First-principles data

Calculations on Au4PbGe (I-4m2) with r2SCAN+SOC yield a volume of 20.5 Å³ per atom.
Calculations on AuGa2 (Fm-3m) with PBE yield a volume of 19.9 Å³ per atom. As measured, AuGa2 (Fm-3m) has a volume of 18.57 Å³/atom (diffraction).
Calculations on BiSbTe4 (C2/m) with PET-OMAD-S (machine-learned potential) yield a volume of 31.4 Å³ per atom.
Calculations on Al3Ga3InN8Y (Pm) with PET-OMat-S (machine-learned potential) yield a volume of 12.6 Å³ per atom.
With PET-OMAD-S (machine-learned potential), we obtain for AgCl6InK2 (Fm-3m) a volume of 27.0 Å³ per atom.
With PBEsol, we obtain for AlF8ScTl2 (I4/mmm) a volume of 15.6 Å³ per atom.
With PET-OMat-S (machine-learned potential), we obtain for NaNbO3 (R3c) a volume of 12.6 Å³ per atom. As measured, it has a volume of 11.93 Å³/atom (84 K, diffraction).
Calculations on Pd4SiGe3 (I4mm) with PET-OMAD-S (machine-learned potential) yield a volume of 15.0 Å³ per atom.
Calculations on ordered Si1.5Ge0.5C (Pm) with PBE yield a volume of 13.8 Å³ per atom.
Calculations on Al2Ge2O7 (C2/c) with PBEsol yield a volume of 11.6 Å³ per atom. Experiment gives it a volume of 11.39 Å³/atom (diffraction).
With PBE, we obtain for CoOPdSe (R3m) a volume of 14.5 Å³ per atom.
With rev-vdW-DF2, we obtain for P6Pb (P-1) a volume of 20.8 Å³ per atom.
Calculations on AgCuI2 (P-4m2) with WC yield a volume of 29.7 Å³ per atom.
Calculations on Ge with r2SCAN yield a volume of 22.8 Å³ per atom. Experimentally, it has a volume of 22.63 Å³/atom (298 K, diffraction).
Calculations on Al3N4Y (Pmmm) with PET-OMAD-S (machine-learned potential) yield a volume of 10.0 Å³ per atom.
Calculations on zinc-blende GaP (F-43m) with PBE yield a volume of 20.8 Å³ per atom. Measurements on GaP (F-43m) find a volume of 20.24 Å³/atom (diffraction).
Calculations on K3NaAg8S6 (Cm) with PET-OMAD-S (machine-learned potential) yield a volume of 21.5 Å³ per atom.
Calculations on MnSb (P6_3/mmc) with r2SCAN (remark: doubtful) yield a volume of 21.7 Å³ per atom. In the lab, it shows a volume of 21.57 Å³/atom (diffraction).
Calculations on Ga2InLa3Pt3 (Amm2) with PBEsol yield a volume of 21.7 Å³ per atom.
Calculations on Cd4MgO6Zn (Cm) with SevenNet-l3i5 (machine-learned potential) yield a volume of 15.3 Å³ per atom.
With PET-OMat-S (machine-learned potential), we obtain for hcp Ag (P6_3/mmc) a volume of 17.9 Å³ per atom. In experiments on it, the volume is 17.81 Å³/atom (diffraction).
With MACE-MPA-0 (machine-learned potential), we obtain for A15 Mo3Si a volume of 14.9 Å³ per atom. As measured, it has a volume of 14.61 Å³/atom (diffraction).
With rigid-ion Morse (force field), we obtain for BaO6SrTi2 (P4/mmm) a volume of 12.4 Å³ per atom.
Calculations on Sb3GaSeS3Te2 (Cm) with r2SCAN+D3(BJ) yield a volume of 26.8 Å³ per atom.
With LDA, we obtain for HfO5W (Cc) a volume of 11.8 Å³ per atom.
With PET-OMat-S (machine-learned potential), we obtain for Ga3Sb2P (Imm2) a volume of 26.7 Å³ per atom.
Calculations on MgSnO3 (C2/m) with rigid-ion Morse (force field) yield a volume of 12.3 Å³ per atom.
With PET-OMat-S (machine-learned potential), we obtain for Bi2Ge2S5 (Cm) a volume of 25.9 Å³ per atom.
With PBEsol, we obtain for Ga5InLaLi (P4/mmm) a volume of 19.7 Å³ per atom.
With SevenNet-l3i5 (machine-learned potential), we obtain for F6Rb2Si (Fm-3m) a volume of 17.6 Å³ per atom.
Calculations on LiMg3 (Fm-3m) with MEAM (force field) yield a volume of 22.0 Å³ per atom.
Calculations on Ni5Pd2 (C2/m) with MEAM (force field) yield a volume of 12.2 Å³ per atom.